DFT results

PbCdS₂ (No. 166)
functional: TPSS
theoretical direct gap E_g,dir: 1.205 eV

CdZn₂SeTe₂ (No. 8), at the lattice parameters of CdZn₂STe₂
functional: r2SCAN
theoretical direct gap E_g,dir: 1.372 eV

GeSi5N8 (I-4)
functional: HSE06@PBE
theoretical direct gap E_g,dir: 5.215 eV

PbNb₂O₆ (No. 146), -0.5% isotropic strain within the (0001) plane
functional: PBEsol
theoretical direct gap E_g,dir: 2.717 eV

Ta₂O₅ (No. 25), +3% isotropic strain within the (100) plane
functional: PBE
theoretical direct gap E_g,dir: 2.418 eV
experiment: unstrained Ta2O5 (Amm2): band gap = 4.0 eV (powder, diffuse reflectance)

BiSbS3, sheet, on the lattice of BiSbSe3
functional: WC
theoretical direct gap E_g,dir: 1.099 eV

CdZnS₂ (No. 186), +1% isotropic strain within the (10-10) plane
functional: LDA
theoretical direct gap E_g,dir: 1.342 eV

SrPbTiSnO₆ (No. 47)
functional: HSE06
theoretical direct gap E_g,dir: 4.074 eV

wurtzite GaAs (P63mc)
functional: HSE06
theoretical direct gap E_g,dir: 0.967 eV
experiment: GaAs (zincblende, F-43m): band gap = 1.42 eV (300 K, spectroscopic ellipsometry)

CuAu-ordered GaAlN₂, +1.5% isotropic strain within the (110) plane
functional: GW (G₀W₀@PBE)
theoretical direct gap E_g,dir: 3.845 eV

Ca3SSe2 (P-6m2)
functional: PBE
theoretical direct gap E_g,dir: 2.678 eV

NaYF₄ (No. 166), at 5 gigapascals
functional: LDA
theoretical direct gap E_g,dir: 7.013 eV